{"formula": "AgGaSeTe", "sg": "I212121", "xc": "DFT-HSE06", "unit-cell parameter a [Å]": 6.122, "cell length b [Å]": 6.320, "lattice parameter c [Å]": 11.56, "mass density [g/cm^3]": 5.705, "mean nearest-neighbor separation [Å]": 2.557, "mean separation ⟨d⟩ between selenium and its 4 closest neighbors [Å]": 2.580}
{"formula": "LaBiAl2O6", "sg": "R3", "xc": "DFT-r2SCAN", "unit-cell parameter a [Å]": 5.371, "lattice parameter c [Å]": 13.15, "mass density [g/cm^3]": 7.547, "mean nearest-neighbor separation [Å]": 1.999, "shortest Al–neighbor distance in the first coordination shell [Å]": 1.877, "longest Al–neighbour distance in the first coordination sphere [Å]": 1.950}
{"formula": "Ga6P3As2Sb", "sg": "Pmm2", "xc": "DFT-r2SCAN", "unit-cell parameter a [Å]": 3.985, "cell length b [Å]": 3.985, "lattice parameter c [Å]": 16.91, "mass density [g/cm^3]": 4.842, "mean nearest-neighbor separation [Å]": 2.422}
{"formula": "V4Co4SiGe3", "sg": "P-43m", "xc": "DFT-HSE06", "unit-cell parameter a [Å]": 5.416, "mass density [g/cm^3]": 7.163, "mean nearest-neighbor separation [Å]": 2.336, "shortest Ge–neighbor distance in the first coordination shell [Å]": 2.355, "longest Ge–neighbour distance in the first coordination sphere [Å]": 2.355}
{"formula": "CaZn2P2", "sg": "P-3m1", "case": "+4.5% [11-20] uniaxial strain", "xc": "DFT-r2SCAN", "unit-cell parameter a [Å]": 4.033, "lattice parameter c [Å]": 6.753, "mass density [g/cm^3]": 3.962, "mean nearest-neighbor separation [Å]": 2.519, "shortest Zn–neighbor distance in the first coordination shell [Å]": 2.421, "longest Zn–neighbour distance in the first coordination sphere [Å]": 2.501, "measured": "unstrained CaZn2P2 (trigonal P-3m1 Zintl phase): a = 4.038, c = 6.836 Å (powder X-ray diffraction refinement)"}
{"formula": "KGeP", "sg": "P6_3mc", "xc": "DFT-r2SCAN", "unit-cell parameter a [Å]": 3.749, "lattice parameter c [Å]": 12.38, "mass density [g/cm^3]": 3.144, "mean nearest-neighbor separation [Å]": 2.704}
{"formula": "GaAl3AsSb3", "sg": "P3m1", "case": "+1.2% [0001] uniaxial strain", "xc": "DFT-r2SCAN", "unit-cell parameter a [Å]": 4.263, "lattice parameter c [Å]": 14.25, "mass density [g/cm^3]": 4.376, "mean nearest-neighbor separation [Å]": 2.599, "shortest Al–neighbor distance in the first coordination shell [Å]": 2.492, "longest Al–neighbour distance in the first coordination sphere [Å]": 2.696}
{"formula": "L12 VPd3", "xc": "DFT-r2SCAN", "unit-cell parameter a [Å]": 3.877, "mass density [g/cm^3]": 10.55, "mean nearest-neighbor separation [Å]": 2.742, "mean separation ⟨d⟩ between palladium and its 12 closest neighbors [Å]": 2.742}
{"formula": "CaPdAl6", "sg": "P4/mmm", "case": "(001)-plane biaxial strain: -1.6%", "xc": "DFT-r2SCAN", "unit-cell parameter a [Å]": 4.167, "lattice parameter c [Å]": 8.755, "mass density [g/cm^3]": 3.368, "mean nearest-neighbor separation [Å]": 2.634, "shortest Pd–neighbor distance in the first coordination shell [Å]": 2.550, "longest Pd–neighbour distance in the first coordination sphere [Å]": 2.550}
{"formula": "Sc2HfCu", "sg": "P4/mmm", "xc": "DFT-r2SCAN", "unit-cell parameter a [Å]": 3.165, "lattice parameter c [Å]": 8.022, "mass density [g/cm^3]": 6.861, "mean nearest-neighbor separation [Å]": 2.902}
{"formula": "CuAgCl2", "sg": "P-4m2", "xc": "DFT-PBEsol", "unit-cell parameter a [Å]": 3.800, "lattice parameter c [Å]": 5.974, "mass density [g/cm^3]": 4.663, "mean nearest-neighbor separation [Å]": 2.357, "mean separation ⟨d⟩ between copper and its 4 closest neighbors [Å]": 2.291}
{"formula": "HfZrN2O", "sg": "I4mm", "case": "+1% [110] uniaxial strain", "xc": "DFT-r2SCAN", "unit-cell parameter a [Å]": 4.018, "lattice parameter c [Å]": 10.89, "mass density [g/cm^3]": 5.926, "mean nearest-neighbor separation [Å]": 2.024, "shortest Hf–neighbor distance in the first coordination shell [Å]": 1.935, "longest Hf–neighbour distance in the first coordination sphere [Å]": 2.143}
{"formula": "NaLiCdO2", "sg": "P3m1", "case": "-1.5% biaxial strain in the (11-20) plane", "xc": "DFT-r2SCAN", "unit-cell parameter a [Å]": 3.355, "lattice parameter c [Å]": 6.141, "mass density [g/cm^3]": 4.775, "mean nearest-neighbor separation [Å]": 2.123, "shortest O–neighbor distance in the first coordination shell [Å]": 1.938, "longest O–neighbour distance in the first coordination sphere [Å]": 2.389}
{"formula": "BaHfP2O8", "sg": "P-3m1", "xc": "DFT-HSE06", "unit-cell parameter a [Å]": 5.244, "lattice parameter c [Å]": 7.570, "mass density [g/cm^3]": 4.658, "mean nearest-neighbor separation [Å]": 1.685}
{"formula": "AlPOSe3", "sg": "P1", "xc": "DFT-r2SCAN", "unit-cell parameter a [Å]": 5.503, "cell length b [Å]": 5.860, "lattice parameter c [Å]": 5.915, "mass density [g/cm^3]": 3.541, "mean nearest-neighbor separation [Å]": 1.920, "mean separation ⟨d⟩ between selenium and its 2 closest neighbors [Å]": 2.306}
{"formula": "Ba2SrSb2", "sg": "P-3m1", "xc": "DFT-PBEsol", "unit-cell parameter a [Å]": 5.730, "lattice parameter c [Å]": 7.233, "mass density [g/cm^3]": 4.892, "mean nearest-neighbor separation [Å]": 3.433}